Computed values

Task: estimate the r2SCAN+rVV10 result for melilite-type Ba2MgGe2O7.
Answer: calculated largest spacing between adjacent energy levels near the Fermi level 4.364 eV and calculated highest occupied to lowest unoccupied eigenvalue gap 4.364 eV

Task: estimate the DFT-PBEsol result for neutral Va_S (site 4 of 4) in CsVP2S7 (C2, monoclinic) (33 atoms per supercell) (remark: doubtful).
Answer: calculated largest spacing between adjacent energy levels near the Fermi level 0.335 eV

Q: What does DFT-HSE06 give for Sb_Sn (next to 3 Br and 3 I) in Sn3Br2I4 (P-3m1, trigonal) (1 out of 12) (remark: doubtful: the moment doesn't fit the electron count, so bands are partly filled on this k-mesh)?
A: The calculated largest spacing between adjacent energy levels near the Fermi level is 1.464 eV, the calculated highest occupied to lowest unoccupied eigenvalue gap is 0.000 eV, the M_tot per cell is 0.501 μB and the maximum atom-resolved spin moment is 0.255 μB.

Task: estimate the rVV10 result for ZrTi2SnS8 (P3m1, trigonal).
Answer: calculated largest spacing between adjacent energy levels near the Fermi level 0.361 eV and calculated highest occupied to lowest unoccupied eigenvalue gap 0.361 eV

Q: What does DFT-HSE06 give for neutral Vac_Si in ordered Sn0.5Ge0.25Si0.25O2 (P2/m, monoclinic) (48 atoms per supercell)?
A: The calculated largest spacing between adjacent energy levels near the Fermi level is 1.671 eV, the M_tot per cell is 4 μB and the maximum atom-resolved spin moment is 0.660 μB.

Q: What does rVV10 give for Sb_S (6-fold site) in PbSnS2 (R3m, rhombohedral) (1 out of 14)?
A: The calculated largest spacing between adjacent energy levels near the Fermi level is 0.428 eV and the calculated highest occupied to lowest unoccupied eigenvalue gap is 0.000 eV.
Experiment gives undoped PbSnS2 (Pnma) an optical gap of 1.05 eV.

Q: What does TASK give for Ti_Cd in wurtzite CdS (P6_3mc, hexagonal) (25% Ti doping)?
A: The calculated largest spacing between adjacent energy levels near the Fermi level is 2.326 eV and the calculated highest occupied to lowest unoccupied eigenvalue gap is 0.272 eV.
As measured, undoped CdS (P63mc) has a band gap of 2.4 eV (295 K).

Task: estimate the DFT-HSE06 result for Pd substituting for Cu in stannite Cu2ZnGeSe4 (I-42m) (1 in 8).
Answer: calculated largest spacing between adjacent energy levels near the Fermi level 0.352 eV and calculated highest occupied to lowest unoccupied eigenvalue gap 0.000 eV
Experimentally, undoped Cu2ZnGeSe4 (tetragonal) has a band gap of 1.63 eV.

Task: estimate the DFT-HSE06 result for Hg substituting for Cu in Na4AgCuP2 (C2/m) (1 in 4).
Answer: calculated largest spacing between adjacent energy levels near the Fermi level 0.876 eV and calculated highest occupied to lowest unoccupied eigenvalue gap 0.000 eV

Q: What does vdW-DF-cx give for As_C (site 1 of 3) in B4C (Cm, monoclinic) (1 out of 12)?
A: The calculated largest spacing between adjacent energy levels near the Fermi level is 2.687 eV and the calculated highest occupied to lowest unoccupied eigenvalue gap is 0.000 eV.
In experiments on undoped B4C (rhombohedral, R-3m), the band gap is 2.1 eV (298 K, listed as direct).

Q: What does DFT-HSE06 give for Cs2MnZnF6 (Fm-3m)?
A: The calculated largest spacing between adjacent energy levels near the Fermi level is 4.998 eV, the calculated highest occupied to lowest unoccupied eigenvalue gap is 4.998 eV and the maximum atom-resolved spin moment is 4.510 μB.

Task: estimate the DFT-HSE06 result for Ca5MgS6 (C2/m, monoclinic).
Answer: calculated largest spacing between adjacent energy levels near the Fermi level 3.533 eV and calculated highest occupied to lowest unoccupied eigenvalue gap 3.533 eV

Task: estimate the DFT (LDA) result for neutral Al_Sb (next to 4 Ga) in ordered Ga0.8Al0.2Sb (I-4, tetragonal) (30 atoms per supercell).
Answer: calculated largest spacing between adjacent energy levels near the Fermi level 0.466 eV and calculated highest occupied to lowest unoccupied eigenvalue gap 0.000 eV
Experimentally, Ga0.8Al0.2Sb (alloy, F-43m) has a band gap of 0.94 eV (300 K, cast ingot, p-type 8.6e17 to 2.8e18 cm-3, optical).

Task: estimate the DFT (LDA) result for Rb2AsP2 (Fmmm, orthorhombic).
Answer: calculated largest spacing between adjacent energy levels near the Fermi level 0.451 eV and calculated highest occupied to lowest unoccupied eigenvalue gap 0.451 eV

Task: estimate the r2SCAN0 result for Ni_B in BN (F-43m, cubic) (1 out of 27) (remark: doubtful).
Answer: calculated largest spacing between adjacent energy levels near the Fermi level 3.512 eV
Experimentally, undoped BN (zincblende, F-43m) has a band gap of 6.4 eV (300 K, indirect).

Task: estimate the optPBE-vdW result for Te_I (site 3 of 3) in W2O3I4 (P-1, triclinic) (1 out of 16) (remark: doubtful: the moment doesn't fit the electron count, so bands are partly filled on this k-mesh).
Answer: calculated largest spacing between adjacent energy levels near the Fermi level 0.216 eV and calculated highest occupied to lowest unoccupied eigenvalue gap 0.000 eV

Task: estimate the PBE0-1/3 result for Ni substituting for Pb in rock-salt PbSe (Fm-3m) (1 in 16).
Answer: calculated largest spacing between adjacent energy levels near the Fermi level 1.737 eV, calculated highest occupied to lowest unoccupied eigenvalue gap 1.737 eV, M_tot per cell 2 μB and maximum atom-resolved spin moment 1.675 μB
In experiments on undoped PbSe (NaCl type, Fm-3m), the band gap is 0.26 eV (at L).

Q: What does r2SCAN+rVV10 give for Ga2Te5 (I4/m, tetragonal)?
A: The calculated largest spacing between adjacent energy levels near the Fermi level is 1.170 eV and the calculated highest occupied to lowest unoccupied eigenvalue gap is 1.170 eV.
Experiment gives Ga2Te5 (I4/m) a smallest direct gap of 1.36 eV (film, optical absorption corrected for scattering).

Q: What does revPBE0 give for Ru_Ir in RbIrTe2 (R-3m, rhombohedral) (1 out of 7) (remark: doubtful)?
A: The calculated largest spacing between adjacent energy levels near the Fermi level is 1.525 eV and the calculated highest occupied to lowest unoccupied eigenvalue gap is 1.525 eV.

Task: estimate the HSE06+D3(BJ) result for neutral Vac_C (2-fold site) in H8CdC4N6S4 (P-1, triclinic) (46 atoms per supercell).
Answer: calculated largest spacing between adjacent energy levels near the Fermi level 2.520 eV, calculated highest occupied to lowest unoccupied eigenvalue gap 2.520 eV, M_tot per cell 2 μB and maximum atom-resolved spin moment 0.704 μB

Task: estimate the DD-r2SCANH result for CsK2CdF5 (Immm, orthorhombic).
Answer: calculated largest spacing between adjacent energy levels near the Fermi level 9.832 eV and calculated highest occupied to lowest unoccupied eigenvalue gap 9.832 eV

Q: What does BEEF-vdW give for Se_P in ordered Mg0.5Zn0.5SiP2 (I-4, tetragonal) (1 out of 16)?
A: The calculated largest spacing between adjacent energy levels near the Fermi level is 1.427 eV and the calculated highest occupied to lowest unoccupied eigenvalue gap is 0.000 eV.

Q: What does r2SCAN+D4 give for O_N (next to 2 Ga and 2 In) in ordered In0.25Ga0.75N (Pmm2, orthorhombic) (1 out of 16)?
A: The calculated largest spacing between adjacent energy levels near the Fermi level is 1.176 eV and the calculated highest occupied to lowest unoccupied eigenvalue gap is 0.000 eV.
In experiments on In0.25Ga0.75N (alloy, wurtzite, P63mc), the band gap is 2.71 eV (film, spectroscopic ellipsometry).

Task: estimate the DFT-HSE06 result for Pt_Zn in ilmenite-type ZnGeO3 (1 out of 8).
Answer: calculated largest spacing between adjacent energy levels near the Fermi level 2.058 eV, calculated highest occupied to lowest unoccupied eigenvalue gap 2.058 eV, M_tot per cell 2 μB and maximum atom-resolved spin moment 1.343 μB